First-principles data

According to HSE06@PBE, CuAu-ordered InGaP<sub>2</sub> has a calculated bandgap of 1.5 eV. Experimentally, InGaP2 (phase not stated) has a band gap of 1.8 eV.

At the LDA level, chromium(III) selenide (space group R-3) shows a D<sub>calc</sub> of 6.484 g/cm3, a nearest-neighbor distance averaged over all atoms of 2.451 Å, an a-axis length of 6.045 Å, a c-axis length of 16.55 Å and an average distance from the Se site to its 4 nearest neighbors of 2.457 Å. Experiment gives it a = 6.25, c = 17.28 Å (diffraction). Experiment gives Cr2Se3 (M (monoclinic, I2/m), C2/m) a density of 5.84 g/cm³ (X-ray density).

According to PBE, zirconium manganese silicide (Zr<sub>5</sub>Mn<sub>5</sub>Si<sub>6</sub>) (space group P31m) has a net magnetization of 0.5 μB per atom.

At the PBEsol level, antimony(V) oxide (space group P2<sub>1</sub>/c) ((100) in-plane biaxial strain of +1.6%, no out-of-plane cell relaxation) (remark: doubtful: this method may have relaxed the cell to another structure than the given one) shows an electron effective mass of 0.20 m_0.

At the GFN1-xTB (tight binding) level, α-gallium(III) oxide (remark: without LO-TO splitting) shows a highest Γ-point phonon frequency of 537 cm^-1. In the lab, Ga2O3 (corundum, R-3c) shows a highest zone-centre phonon of 686.7 cm⁻¹ (film, Raman scattering).

According to HSE06, La<sub>3</sub>AgSiS<sub>7</sub> (space group P6<sub>3</sub>) (-1% (0001) biaxial strain) has a calculated minimum direct band gap of 3.127 eV.

According to PBE+D3(BJ), gallium aluminum oxide (GaAl<sub>3</sub>O<sub>6</sub>) (space group R3) (uniaxial strain ∥ [0001]: +1%) has an electron effective mass of 0.38 m_0.

At the PBE level, Al2InN3 (space group Cmc21) (+1.5% biaxial strain in the (001) plane) shows a lowest optical phonon frequency at Γ (imaginary shown as negative) of 126.1 cm^-1.